We ran PBEsol on ZnYSi [I41md] (remark: without LO-TO splitting) and found that its highest optical phonon frequency at Γ is 373 cm-1.

We ran PBEsol on TiLaAs2 [R-3m] and found that its direction-averaged ρλ is 16.39 10⁻¹⁶ Ω m², its basal-plane ρλ is 18.31 10⁻¹⁶ Ω m², its ρλ product along [001] is 13.55 10⁻¹⁶ Ω m², its isotropic Poisson ratio (VRH) is 0.276, its aggregate compressional wave velocity V_P is 5.019 km/s and its polycrystalline transverse sound velocity is 2.793 km/s.

We ran vdW-DF on delafossite silver aluminate [R-3m] (under biaxial strain of -1% in the (0001) plane) and found that its calculated E_g is 1.60 eV. In experiments on unstrained AgAlO2 (3-layer polytype, R-3m), the band gap is 3.2 eV (powder, diffuse reflectance).

When Cu2GeS3 (copper germanium sulfide) [Cmc21] is calculated with HSE06, the calculated E_g is 1.50 eV. Experimentally, Cu2GeS3 (Cc) has a band gap of 1.65 eV (powder, 295 K, quantum-efficiency edge).

We ran r2SCAN+SOC on ZrLaGe [Fmmm] and found that its calculated E_g is 0.00 eV.

When AlFBrI [R3m] is calculated with HSE06+D3, the V/N is 21.9 Å³/atom.

We ran WC on Ga2Al3PAs4 [R3m] and found that its electron band mass is 0.35 m_0.

When PdRb2F2Br2 [Pmm2] is calculated with r2SCAN, the calculated E_g (direct) is 1.615 eV.

We ran r2SCAN on MgBeZnSe3 [P3m1] and found that its enthalpy of formation is -1.02 eV atom⁻¹.

We ran AM05 on Ag2SiTe3 [Cmc21] and found that its calculated E_g is 0.45 eV.

When AgTlGeSe4 [I-4] is calculated with PBEsol, the stiffness matrix element C44 is 20.44 GPa, the isotropic Poisson ratio (VRH) is 0.283, the aggregate compressional wave velocity V_P is 2.941 km/s, the polycrystalline transverse sound velocity is 1.619 km/s and the Debye temperature Θ_D from the average sound velocity is 182.0 K.

When P4Se3 (tetraphosphorus triselenide) [R-3m] is calculated with rVV10 (remark: without LO-TO splitting), the highest optical phonon frequency at Γ is 410 cm-1.